DFT results

At the LDA level, Ag2Mg13 (space group #2) shows a mean density of states in a window of roughly ±0.4 eV centred on E_F of 0.354 states/eV per atom.

At the r2SCAN level, CoNbP (space group #62) shows a unit-cell edge length a of 6.111 Å, a b-axis length of 3.576 Å, a c of 6.916 Å, a ρ of 8.034 g/cm3, a mean nearest-neighbour (NN) spacing of 2.337 Å and a closest atom–atom distance of 2.231 Å.

According to PBEsol, TiBa2Se4(1 0 0) (space group #139) (4.9 Å slab) has a calculated band gap E_g of 0.93 eV.

At the PBEsol level, the (100) surface of La4RuIr (space group Cmmm) (14.1 Å film) shows a surface energy per unit area of 0.77 J m-2.

According to HSE06, a neutral Pd-site vacancy (VPd) (next to 1 Ge and 11 Pd) in Pd8Ge (space group #139) (supercell size: 27 atoms, chemical potential limit: Pd-rich) (remark: doubtful: it includes the strain energy of another functional's geometry) has an E_f of 1.27 eV.

According to PBEsol, a neutral F-site vacancy (v_F) (site 1 of 2) in VLiF6 (space group #12) (pure-element reservoirs, 32-atom supercell) has an E_f of 3.01 eV.

At the HSE06 level, ZnNaRbS2(1 0 0) (space group #15) (10.1 Å slab) shows a calculated band gap E_g of 2.55 eV.

At the r2SCAN level, NaKRbSb (space group #216) shows a hole conductivity effective mass (directional harmonic mean) of 0.408 mₑ.

At the MACE-MPA-0 (machine-learned potential) level, CdCu2SiS2Se2 (space group #42) shows a G_H of 22.73 GPa, a Hill Young's modulus E_H of 60.79 GPa, a polycrystalline Poisson's ratio ν (Hill average) of 0.337, an aggregate compressional wave velocity V_P of 4.413 km s⁻¹, a polycrystalline shear wave velocity of 2.187 km s⁻¹ and a Debye temperature derived from elastic moduli of 263.3 K.

According to HSE06, a Cu-on-Zn substitution (CuZn) (site 2 of 2) in Zn3AgTi12 (space group #123) (on 1 of 6 sublattice sites) has a ΔE_sub of 0.66 eV.

At the r2SCAN level, GaInCu2Se2Te2(1 0 0) (space group #5) (14.7 Å slab) shows an ionization energy of 4.88 eV.

At the HSE06+D3(BJ) level, P substituting for Se (site 1 of 2) in 4Hb-TaSe2 (space group P63/mmc) (1 in 24) shows a mean density of states in a window of roughly ±0.4 eV centred on E_F of 0.420 states/eV per atom.

At the HSE06 level, MgNbCo2 (space group Fm-3m) shows a mean density of states in a window of roughly ±0.2 eV centred on E_F of 0.589 states/eV per atom, a spin polarisation of the electronic states near the Fermi level of -7.01 % and a largest atomic spin magnetic moment of 1.673 μ_B.

At the vdW-DF3-opt2 level, RbH2OF(0 1 0) (space group #62) (6.2 Å slab) shows a calculated band gap E_g of 4.84 eV.

At the PET-OMAD-S (machine-learned potential) level, SnCd2SeS3 (space group #1) shows a G_H of 15.33 GPa, a Hill Young's modulus E_H of 39.09 GPa, a Γ-point frequency of the computational cell's topmost phonon branch of 331.9 cm^-1, an E_mix (ref. Cd2SnSe4 and Cd2SnS4, both I-4) of 1.062 meV/atom, a polycrystalline Poisson's ratio ν (Hill average) of 0.276 and an aggregate compressional wave velocity V_P of 3.203 km s⁻¹.

At the PET-OMat-S (machine-learned potential) level, Cu2Zr3Y (space group #99) shows a bulk modulus K of 87 GPa.

At the PBEsol level, RhMg2(1 1 0) (space group #139) (4.5 Å slab) shows a work function φ of 3.91 eV.

According to r2SCAN, a Bi-on-Sn substitution (BiSn) (next to 4 Si) in SnGe2Si4 (space group #8) (on 1 of 6 sublattice sites) has a unit-cell edge length a of 6.939 Å, a b-axis length of 4.002 Å, a c of 23.21 Å, an average nearest-neighbor distance at the 4-coordinate dopant site of 2.667 Å and a ΔV_atom/V_atom of 0.517 %.

According to HSE06, CsPSSe2(1 1 0) (space group #71) (17.0 Å slab) has an ionization energy of 5.50 eV.

According to PBEsol, V3S4(0 1 0) (space group #12) (6.4 Å slab) (remark: not the ground state) has a mean density of states in a window of roughly ±0.2 eV centred on E_F of 0.680 states/eV per atom, a spin polarisation of the electronic states near the Fermi level of 22.17 % and a largest atomic spin magnetic moment of 0.992 μ_B.

At the HSE06 level, a neutral Mo-site vacancy (VMo) (site 1 of 4) in Mo4SSe2Te5 (space group #8) (pure-element reservoirs, 24-atom supercell) (remark: doubtful: it includes the strain energy of another functional's geometry) shows an E_f of 3.65 eV.

According to PBEsol, a Cl-on-S substitution (ClS) in Hg2CdSSe2 (space group #8) (on 1 of 6 sublattice sites) has a ΔE_sub of -0.12 eV.

At the DD-r²SCANH level, a neutral Se vacancy (site 1 of 2) in Zn4SSe3 (space group I-42m) (32-atom cell) shows a calculated largest energy gap near the Fermi level of 2.755 eV and a calculated energy separation between the highest filled and lowest empty states of 2.755 eV.

According to HISS, SnAu3Ag (space group #15) has a calculated band gap E_g of 0.00 eV.

According to r2SCAN, Mo substituting for Hf in ScHfIrCu (space group F-43m) (1 in 8) has a mean density of states in a window of roughly ±0.4 eV centred on E_F of 0.626 states/eV per atom.

At the DD-RSH-CAM level, an As-on-P substitution (AsP) (6-fold site) in Al2Ca3P4 (space group #15) (on 1 of 16 sublattice sites) shows a calculated largest energy gap near the Fermi level of 2.056 eV and a calculated energy separation between the highest filled and lowest empty states of 2.056 eV.

According to rMS-RPBEl, Hg4CdSe2Te3(1 0 0) (space group #119) (9.0 Å slab) (remark: doubtful: it includes the strain energy of another functional's geometry) has a surface energy per unit area of 0.05 J m-2.

At the r2SCAN level, perovskite TiYO3 shows a unit-cell edge length a of 5.709 Å, a b-axis length of 7.595 Å and a c of 5.305 Å. Experiment gives TiYO3 (Pnma) a = 5.679 Å (293 K, diffraction, on the paper's own axes).

At the LDA level, the neutral O interstitial (O_i) in Zr5N2 (space group #2) (28-atom simulation cell) shows a mean density of states in a window of roughly ±0.4 eV centred on E_F of 0.679 states/eV per atom.

According to Hartree-Fock, V2CaO5 (space group #59) (remark: not the ground state) has a calculated largest energy gap near the Fermi level of 13.78 eV and a calculated energy separation between the highest filled and lowest empty states of 13.78 eV.

At the rVV10 level, an isolated sheet of W2S3Te (space group #8) (layer number N = 1) (remark: doubtful) shows an ionization energy of 5.93 eV.

According to PBEsol, RuNbTa2 (space group #225) has an atomic volume of 16.3 Å^3/atom.